Computed values

formula & symmetry & case & theory & remark & result & experimental value \\
\hline
pyrite-type NiS2 & - & - & optB86b-vdW & in its own antiferromagnetic order & magnetization M 0.00 μ_B/atom & - \\
intermetallic TmAu3 & Pmmn & - & PBE0 & - & lattice parameter along the a axis 4.977 Å; b-axis length 6.090 Å; unit-cell parameter c 5.083 Å & a = 5.068, b = 6.03, c = 4.93 Å (diffraction, on the paper's own axes) \\
InI & Cmcm & - & PBE0 & - & static dielectric constant 40.4 & static permittivity = 26 (orthorhombic, 298 K) \\
α-WSi2 & - & - & PBE & - & rigidity modulus μ of the isotropic aggregate 190 GPa; orientation-averaged Young's modulus 442 GPa; polycrystalline Poisson's ratio ν 0.164; second-order elastic constant C11 420 GPa; second-order elastic constant C12 116 GPa; second-order elastic constant C13 93.4 GPa & shear modulus = 204 GPa, Young's modulus = 468 GPa, Poisson's ratio = 0.14, C11 = 442.8 GPa, C12 = 121.7 GPa, C13 = 81 GPa \\
Pd(IO3)2 & Pbca & - & LAK & - & theoretical smallest valence-to-conduction band separation at the same k-point 1.63 eV & - \\
rutile-type CrO2 & - & - & B3LYP & - & Debye temperature θ_D 819 K & - \\
CsHoZnTe3 & Cmcm & - & HSE06, corrected for spin-orbit coupling & 4f levels left out & theoretical band gap 1.91 eV & band gap = 2.12 eV (orthorhombic, approximate) \\
CaCl2-type CaBr2 & Pnnm & - & r2SCAN+D4 & - & enthalpy of formation -2.31 eV atom⁻¹ & formation enthalpy = -682.8 kJ/mol \\
InSb2S4Cl & C2/m & - & B3LYP & - & theoretical smallest valence-to-conduction band separation at the same k-point 2.64 eV & band gap = 1.8 eV (UV-vis diffuse reflectance) \\
paraelectric SbSI & Pnma & - & r2SCANh & - & volume per atom 31.8 Å3/atom & volume = 29.49 Å³/atom (diffraction) \\
intermetallic YRh2 & Fd-3m & - & PBE & - & volume per atom 17.9 Å3/atom & volume = 17.29 Å³/atom (diffraction) \\
barium magnesium fluoride BaMgF4 & Cmc21 & - & HSE06 & of the electrons alone, at long wavelengths & optical refractive index 1.47; Δn 0.0300 & refractive index = 1.4492 (single crystal, at 587.725 nm, least principal value, 295 K) \\
Cd4P2I3 & Pbca & - & r2SCAN+rVV10 & - & enthalpy of formation -0.44 eV atom⁻¹ & - \\
6H-perovskite Ba3MgSb2O9 & - & - & revPBE & of the electrons alone, at long wavelengths & optical refractive index 1.99; Δn 0.0444 & - \\
Pb5Ge3O11 & P3 & - & r2SCAN+rVV10 & - & rigidity modulus μ of the isotropic aggregate 24.5 GPa; orientation-averaged Young's modulus 61.3 GPa; polycrystalline Poisson's ratio ν 0.250; second-order elastic constant C11 70.4 GPa; second-order elastic constant C12 25.0 GPa; second-order elastic constant C13 20.1 GPa & shear modulus = 23.91 GPa (trigonal, single crystal, 298 K, Hill average of single-crystal constants, adiabatic, resonance), Poisson's ratio = 0.249 (trigonal, single crystal, 298 K, Hill average of single-crystal constants, adiabatic, ultrasonic pulse), C11 = 68 GPa (298 K, ultrasonic), C12 = 25.7 GPa (298 K, ultrasonic), C13 = 18.9 GPa (298 K, ultrasonic) \\
monoclinic NiP2 & C2/c & r2SCAN-optimized structure & HSE06 & - & theoretical band gap 1.10 eV & band gap = 0.73 eV (optical absorption edge at room temperature) \\
sodium telluride Na2Te & Fm-3m & - & rev-vdW-DF2 & - & lattice parameter along the a axis 7.282 Å & a = 7.31 Å (fluorite, X-ray diffraction) \\
CuAl2O4 spinel & - & - & PBE+D3 & - & volume per atom 9.5 Å3/atom & volume = 9.33 Å³/atom (diffraction) \\
Pd3P2S8 & P-3m1 & - & rVV10 & - & enthalpy of formation -0.30 eV atom⁻¹ & - \\
mercury fluoride HgF & I4/mmm & - & r2SCAN & - & theoretical smallest valence-to-conduction band separation at the same k-point 2.95 eV & - \\
D03 Fe3Ga & - & - & optB88-vdW & - & enthalpy of formation -0.07 eV atom⁻¹ & - \\
molybdenum sulfide Mo2S3 & P21/m & - & optB86b-vdW & - & enthalpy of formation -0.80 eV atom⁻¹ & formation enthalpy = -407.1 kJ/mol (monoclinic, 298 K) \\
Ag3PO4 & P-43n & - & rev-vdW-DF2 & - & lattice parameter along the a axis 6.038 Å & a = 6.004 Å (cubic, X-ray diffraction) \\
barium manganese fluoride BaMnF4 & Cmc21 & - & B3LYP & - & volume per atom 16.6 Å3/atom & volume = 15.93 Å³/atom (245 K, diffraction) \\